Calculated properties

polar orthorhombic zirconia by DFT (LDA) -> atomic volume 11.0 A^3/atom; vs expt.: volume = 11.28 Å³/atom (diffraction)
Ag2CdSn [P3m1, trigonal], -1.5% equibiaxial strain in (10-10) by DFT (PBE) -> computed E_gap 0.00 eV
ZrCr2MoN4 [P3m1] by PET-OMat-S (machine-learned potential) (remark: not the ground state; without LO-TO splitting) -> maximum zone-center phonon frequency (no LO-TO splitting) 638 cm^-1
BaBi2Pb [P4/mmm, tetragonal] by DFT (PBEsol) -> compression modulus 43 GPa
CrNbCN [R3m, rhombohedral] by PET-OMat-S (machine-learned potential) -> lowest optical-branch frequency at the BZ center (negative for an imaginary mode) 165.8 cm^-1
CaAuAs [P63/mmc, hexagonal] by MACE-MPA-0 (machine-learned potential) -> lowest optical-branch frequency at the BZ center (negative for an imaginary mode) 33.14 cm^-1
hafnium titanate (HfTiO4) [P-421m, tetragonal], +1% [100] uniaxial strain by PW91 (remark: doubtful) -> electron band mass 3.31 m₀
silicon pyrophosphate (SiP2O7) [P63/m, hexagonal], under biaxial strain of +3% in the (0001) plane, other dimensions fixed by DFT (PBEsol) -> ΔE vs. the undeformed cell 8.655 meV atom⁻¹, mean in-plane stress σ∥ (positive = tensile) 4.381 GPa
GdYPt2Bi2 [R3m, rhombohedral] by hybrid DFT (HSE06) -> total magnetic moment per atom 1.17 μ_B/atom
Y2InGaO6 [P-6m2] by DFT (PBE) -> electron band mass 0.38 m₀
HfTiN2 [Pmmn, orthorhombic], -1.5% equibiaxial strain in (001) by PET-OMAD-S (machine-learned potential) -> ΔE vs. the undeformed cell 8.003 meV atom⁻¹, mean in-plane stress σ∥ (positive = tensile) -8.273 GPa
marcasite-type osmium diantimonide by PET-MAD-S 1.6 (machine-learned potential) -> atomic volume 21.8 A^3/atom; vs expt.: volume = 20.95 Å³/atom (diffraction)
HfTiN2Cl2 [Pmm2, orthorhombic] by PBE0 -> computed minimum direct band gap 2.819 eV
NiHg [P4/mmm, tetragonal], using the PdHg cell parameters by DFT (PBE) -> total magnetic moment per atom 0.00 μ_B/atom
alpha-cristobalite SiO2 [P41212] by non-SCC DFTB (tight binding) -> lowest optical-branch frequency at the BZ center (negative for an imaginary mode) 35.73 cm^-1
Ag2Cd [I4/mmm, tetragonal], -0.75% equibiaxial strain in (001) by PET-OMAD-S (machine-learned potential) -> lowest optical-branch frequency at the BZ center (negative for an imaginary mode) 125.4 cm^-1